Calculated properties

crystal; space group; system; functional; remark; result; expt.
rock salt BaO; -; -; B3LYP; of the electrons alone, at long wavelengths; "index of refraction 1.90; optical anisotropy Δn 0.000"; refractive index = 1.98 (at 589 nm, made by fusion)
CdI2-type MgI₂; -; -; HSE06, corrected for spin-orbit coupling; -; calculated E_gap 4.23 eV; -
sillenite-type Bi₁₂GeO₂₀; -; -; LAK; -; V/N 16.9 Å^3/atom; volume = 15.82 Å³/atom (diffraction)
cubic RbMnF₃; -; -; B3LYP; -; a 4.285 Å; a = 4.25 Å
cubic spinel ZnGa₂O₄; -; structure from r2SCAN relaxation; DD-RSH-CAM with spin-orbit coupling; -; calculated minimum direct energy gap 6.02 eV; -
HfMo2; Fd-3m; -; HSE06+D3; -; formation energy from the elements -0.13 eV atom⁻¹; formation enthalpy = -19.2 kJ/mol (powder, high-temperature direct synthesis calorimetry)
Ta₅Ge₃; No. 140; -; r2SCAN; -; V/N 16.5 Å^3/atom; -
MnP-type NiSi; No. 62; -; vdW-DF-cx; -; "a 5.144 Å; unit cell dimension b 3.347 Å; c lattice constant 5.553 Å"; a = 5.178, b = 3.331 Å (orthorhombic Pnma, Pnma setting, powder XRD, on the paper's own axes)
Na₂Ti₆O₁₃; No. 12; -; r2SCANh; -; "a 15.076 Å; unit cell dimension b 3.717 Å; c lattice constant 9.172 Å; β 98.95 degrees"; -
α-Cd3P2; P42/nmc; on the r2SCAN structure; HISS; -; calculated minimum direct energy gap 1.00 eV; band gap = 0.5 eV (tetragonal, approximate value)
rock salt NaBr; -; structure relaxed with r2SCAN+rVV10; LC-ωPBE; -; calculated minimum direct energy gap 10.59 eV; band gap = 7.4 eV
cubic BaZrO₃; No. 221; -; MS2; the highest polar mode's; long-wavelength transverse optical (TO) phonon frequency 495 cm^-1; -
Na₂Ta₄O₁₁; No. 167; -; HSE06; -; formation energy from the elements -2.83 eV atom⁻¹; -
A15 Nb₃Sn; -; -; revPBE+D3; -; bulk elastic modulus 183 GPa; bulk modulus = 160 GPa (300 K)
Nd₃Te₄; No. 220; -; PBE+D3; 4f moments left out; net magnetic moment μ 0.00 Bohr magnetons per atom; -
Ca₂Fe₂O₅; No. 62; -; optB88-vdW; -; V/N 12.4 Å^3/atom; volume = 12.40 Å³/atom (diffraction)
eulytine (Bi₄Si₃O₁₂); -; -; r2SCANh; -; V/N 14.4 Å^3/atom; volume = 14.28 Å³/atom (diffraction)
C; No. 227; -; HSE06+D3; of the electrons alone, at long wavelengths; "index of refraction 2.36; optical anisotropy Δn 0.000"; "refractive index = 2.42 (diamond, visible light); C (graphite, P63/mmc): size of the birefringence = 0.5 (single crystal)"
half-Heusler LiZnN; -; -; r2SCANh; -; a 4.853 Å; a = 4.877 Å (C1_b, ordered)
B2 YRh; No. 221; -; PBE; -; formation energy from the elements -0.83 eV atom⁻¹; formation enthalpy = -152.2 kJ/mol (powder, direct synthesis calorimetry at 1473 K)
h-YMnO₃; No. 185; -; r2SCANh; -; net magnetic moment μ 0.27 Bohr magnetons per atom; YMnO3 (hexagonal, P63cm): saturation moment per atom = 0.04 μB (in a saturating field, average per Mn over oxygen-deficient strained film on Al2O3 with coexisting ferromagnetic and antiferromagnetic regions, SQUID magnetometry)
KFeO2; Pbca; -; vdW-DF3-opt2; -; "a 5.519 Å; unit cell dimension b 11.099 Å; c lattice constant 15.846 Å"; a = 5.577, b = 11.227, c = 15.89 Å (diffraction, on the paper's own axes)
rock salt EuTe; -; -; vdW-DF-cx; -; formation energy from the elements -1.72 eV atom⁻¹; formation enthalpy = -389.9 kJ/mol (rock-salt, 298 K)
euclase (BeAlSiO₄(OH)); -; -; r2SCAN; -; formation energy from the elements -2.79 eV atom⁻¹; formation enthalpy = -2533 kJ/mol (euclase, 298 K)